DFT results

rev-vdW-DF2 gives orthorhombic Y₂Te₇ [#63] a V/N of 30.5 Å3/atom.

Experimentally, BiB3O6 (C2) has a volume of 11.13 Å³/atom (diffraction). r2SCAN meta-GGA gives γ-BiB₃O₆ [#14] a V/N of 9.2 Å3/atom.

r2SCAN+U predicts that monoclinic K₂Mn₄FeAlO₁₂ [#12] has a V/N of 13.8 Å3/atom.

Experiment gives In2Se3 (R-3m) a volume of 27.85 Å³/atom (diffraction). optB86b-vdW predicts that 3R β-In₂Se₃ has a V/N of 25.4 Å3/atom.